Calculated properties

With TASK, we obtain for B<sub>4</sub>P<sub>3</sub>Sb (Amm2, #38) (-0.75% uniaxial strain along [100]) a calculated E<sub>gap</sub> of 0.51 eV.
Calculations on O<sub>2</sub>Si (Cc, #9) with LDA yield a calculated E<sub>gap</sub> of 6.39 eV. Experiment gives O2Si (amorphous) a band gap of 8.9 eV (approximate).
With PBEsol, we obtain for AsCdPSi (I2<sub>1</sub>2<sub>1</sub>2<sub>1</sub>, #24) (on the lattice of MgSiPAs) a calculated E<sub>gap</sub> of 0.88 eV.
With HSE06, we obtain for ScYZn<sub>2</sub> (P4/mmm, #123) a calculated E<sub>gap</sub> of 0.00 eV.
With SCAN+rVV10, we obtain for PtS<sub>4</sub>Se<sub>4</sub>Sn<sub>3</sub> (P3m1, #156) (remark: doubtful: the cell isn't fully relaxed) a calculated E<sub>gap</sub> of 1.27 eV.
Calculations on lithium aluminum diselenide (P-3m1) with SCAN+rVV10 yield a calculated E<sub>gap</sub> of 2.29 eV. Measurements on LiAlSe2 (Pna21) find a band gap of 3.6 eV (powder, optical band gap).
Calculations on PdPtY<sub>2</sub> (Fm-3m, #225) with PBEsol yield a calculated E<sub>gap</sub> of 0.00 eV.
Calculations on PdPtTi<sub>6</sub> (Pm-3, #200) (+1.5% biaxial strain in the (110) plane) with PBEsol yield a calculated E<sub>gap</sub> of 0.00 eV.
With HSE06, we obtain for In<sub>2</sub>Mn (P4/mmm, #123) a calculated E<sub>gap</sub> of 0.00 eV.
Calculations on Ga2PAs (P3m1) (+3.38% shear strain between [11-20] and [1-100]) with HSE06 yield a calculated E<sub>gap</sub> of 1.44 eV. When unstrained GaP0.5As0.5 (alloy, F-43m) is measured, the band gap is 2.05 eV.
Calculations on BaGaHgPd (R3m, #160) with N12 yield a calculated E<sub>gap</sub> of 0.00 eV.
Calculations on Cs<sub>3</sub>HO<sub>4</sub>Te (P-43m, #215) with B1WC yield a calculated E<sub>gap</sub> of 1.88 eV.
With HSE12s, we obtain for Cu2CdPbS2Te2 (Fmm2) (at 2 GPa) a calculated E<sub>gap</sub> of 0.00 eV.
Calculations on BaLa<sub>4</sub>O<sub>10</sub>SrZn<sub>2</sub> (I422, #97) with HISS yield a calculated E<sub>gap</sub> of 5.46 eV.
Calculations on Nb5V3Au4 (P1) with HSE06 yield a calculated E<sub>gap</sub> of 0.00 eV.
Calculations on BiOS<sub>2</sub>Sb (P4/nmm, #129) (+1.5% biaxial strain in the (001) plane) with HISS+SOC yield a calculated E<sub>gap</sub> of 0.59 eV.
Calculations on H<sub>2</sub>O<sub>3</sub>PRbS (Cm, #8) with HSE06 yield a calculated E<sub>gap</sub> of 5.88 eV.
With optB88-vdW, we obtain for Ag<sub>2</sub>LiNbS<sub>2</sub>Se<sub>2</sub> (P2, #3) a calculated E<sub>gap</sub> of 1.29 eV.
Calculations on Al<sub>4</sub>CaCd (F-43m, #216) with mBEEF yield a calculated E<sub>gap</sub> of 0.00 eV.
Calculations on CSi<sub>7</sub> (Amm2, #38) with MS2 yield a calculated E<sub>gap</sub> of 0.00 eV.
With HSE06, we obtain for O<sub>4</sub>Pb<sub>2</sub>Sn (P1, #1) a calculated E<sub>gap</sub> of 2.88 eV.
With HSE12, we obtain for Cu7P (Fm-3m) a calculated E<sub>gap</sub> of 0.00 eV.
Calculations on Ag<sub>2</sub>Ga<sub>2</sub>SSe<sub>3</sub> (R3m, #160) with optB86b-vdW yield a calculated E<sub>gap</sub> of 0.00 eV.
With r2SCAN+D3(BJ)-ATM, we obtain for β-Sn (I4<sub>1</sub>/amd, #141) (+1.2% biaxial strain in the (100) plane) a calculated E<sub>gap</sub> of 0.00 eV. Experiment gives unstrained Sn (I41/amd) a band gap of 0 eV (a metal, no gap).